Q: What does HSEsol give for monoclinic NiP2 (space group C2/c)?
A: The formation enthalpy is -0.54 eV atom⁻¹.
In the lab, it shows a formation enthalpy of -129 kJ/mol (powder, thermochemical tables).

Task: estimate the MS2 result for chalcocyanite (CuSO4).
Answer: formation enthalpy -1.11 eV atom⁻¹
Experimentally, CuSO4 (Pnma) has a formation enthalpy of -771.4 kJ/mol (chalcocyanite, 298.15 K).